DFT results

Mg2CdZnO4 in Amm2 / r²SCAN (remark: without LO-TO splitting) / highest zone-center phonon frequency 582 cm⁻¹
zinc-blende Si₀.₅Ge₀.₅, +2.4% uniaxial strain along [001] / MS2 / energy relative to the unstrained cell 4.768 meV/atom / uniaxial stress, positive in tension 2.956 GPa
TiIrRhPt in Pmmm, -1.5% uniaxial strain along [100] / PET-OMAD-S (machine-learned potential) / energy relative to the unstrained cell 3.095 meV/atom / uniaxial stress, positive in tension -4.627 GPa
BaSrScNbO₆ in No. 8 / r²SCAN (remark: doubtful) / mean electron effective mass 0.72 electron masses
NiMn in No. 59 / MVS / density of states within about 0.4 eV of the Fermi level 1.435 states/eV per atom
CsLiSnBr₆ in No. 149 / GGA-PBEsol / elastic constant C44 5.15 GPa / highest zone-centre vibration of the computed cell 264.0 cm⁻¹ / Poisson's ratio (Hill average) 0.319 / longitudinal speed of sound in a polycrystal 2.206 km/s / transverse speed of sound in a polycrystal 1.139 km/s / elastic Debye temperature 114.0 K
Mg₂Ge₃O₈ in No. 12 / rigid-ion Morse (force field) / bulk modulus 160 GPa
Ba2SrCa7Mg2 in I4mm / r²SCAN+SOC / density of states within about 0.4 eV of the Fermi level 1.111 states/eV per atom
Cd2Zn2S3Se in Cmm2 / r²SCAN / hole mass (harmonic mean over directions) 0.361 m_e
Cd₅Sn₃Se₈ in No. 166, +3% biaxial strain in the (0001) plane / optPBE-vdW / volume 26.4 Å³ per atom
Ti2NbCu6 in P6/mmm / r²SCAN / resistivity at 300 K 20.1 μΩ cm
La6TlIn3 in Pmm2 / GGA-PBEsol / density of states within about 0.4 eV of the Fermi level 1.008 states/eV per atom / highest zone-centre vibration of the computed cell 149.6 cm⁻¹ / energy of mixing from La3In2 and La3Tl2 in the Immm structure 0.389 meV/atom
Ba₂Ag₂SeTeF₂ in No. 99 / optB88-vdW / hole mass (harmonic mean over directions) 0.546 m_e
Ca₂BiNbO₆ in No. 148 / r²SCAN / formation energy -2.67 eV per atom
Ca₂Zn₃ in No. 71 / MACE-MPA-0 (machine-learned potential) / lowest optical phonon at the zone centre (negative if imaginary) 63.91 cm⁻¹
InGa₂Al₂P₅ in No. 119 / GFN1-xTB (tight binding) / lowest optical phonon at the zone centre (negative if imaginary) 60.00 cm⁻¹
HfTi3C2 in Pm / r²SCAN / density of states within about 0.2 eV of the Fermi level 0.631 states/eV per atom / Drude plasma energy (mean over directions) 3.378 eV / resistivity times mean free path, ρλ (mean over directions) 14.20 10⁻¹⁶ Ω m²
Na₂AuPO₄ in No. 121 / GGA-PBEsol / lowest optical phonon at the zone centre (negative if imaginary) -90.64 cm⁻¹
ZrZnSn2 in P4/mmm, on the lattice of ZrZnAl2 / r²SCAN+SOC / density of states within about 0.2 eV of the Fermi level 0.419 states/eV per atom / mean Fermi velocity 7.391 10⁵ m/s
MoPtZn in No. 99 / DFT-LDA / volume 14.1 Å³ per atom
Ga₃P₂As in No. 186 / GGA-PBEsol / volume 20.9 Å³ per atom
ScIn₂AlN₄ in No. 65 / GGA-PBEsol (remark: doubtful: two programs disagree under PBEsol) / hole mass (harmonic mean over directions) 0.591 m_e
SnGeSeTe in R3m, at 1.5 GPa / r²SCAN / change in volume -4.434 %
rosiaite-type strontium metaantimonate / r²SCAN / volume 14.6 Å³ per atom [experiment: volume 14.35 Å³/atom (294 K, diffraction)]